Simulation summary

We ran r²SCAN on wolframite InTaO4 in P2/c and found that its a-axis lattice constant is 4.848 Å, its b is 5.811 Å, its length of lattice vector c is 5.179 Å, its mass density is 8.190 g cm⁻³, its mean NN distance is 1.967 Å and its conventional unit cell angle β is 91.30 °. When it is measured, a = 4.826, b = 5.775, c = 5.155 Å (wolframite, powder XRD, on the paper's own axes).
We ran HISS on rhombohedral Ag2 Cl6 Ge1 Pb1 in R3, No. 146 and found that its bulk modulus is 13 GPa.
We ran HSE on cubic Ga1 Ir1 V6 in Pm-3, No. 200 and found that its DOS within ~0.2 eV of E_F is 0.665 states/eV per atom, its polycrystalline shear modulus in the Voigt-Reuss-Hill approximation is 95.67 GPa, its VRH Young's modulus is 252.3 GPa, its elastic constant C11 is 414.7 GPa, its elastic constant C12 is 140.1 GPa and its elastic constant C44 is 74.85 GPa.
We ran GGA-PBEsol on cubic Nb2 Ta1 Ti1 in F-43m, No. 216 and found that its DOS within ~0.2 eV of E_F is 1.755 states/eV per atom, its Fermi velocity averaged over the Fermi surface is 4.197 10⁵ m/s, its polycrystalline shear modulus in the Voigt-Reuss-Hill approximation is 32.88 GPa, its VRH Young's modulus is 92.69 GPa, its elastic constant C11 is 220.4 GPa and its elastic constant C12 is 146.2 GPa.
We ran r²SCAN on triclinic Br5 Cl1 In1 Li2 Rb1 in P1, No. 1 (at p = 2 GPa) and found that its a-axis lattice constant is 6.549 Å, its b is 6.603 Å, its length of lattice vector c is 8.379 Å, its mass density is 3.752 g cm⁻³, its mean NN distance is 2.630 Å and its shortest Rb–neighbor distance in the first coordination shell is 3.084 Å.
We ran optPBE-vdW on tetragonal Bi1 O1 Sb1 Sr4 in I4mm, No. 107 and found that its CBM effective mass is 0.23 mₑ.
When Mg3ZnSe4 in I-42m is calculated with AK13, the calculated electronic band gap is 4.27 eV.
We ran MACE-MPA-0 (machine-learned potential) on tetragonal ordered BaSe0.5Te0.5 in P4/mmm, No. 123 and found that its volume per atom is 40.8 Å³ per atom.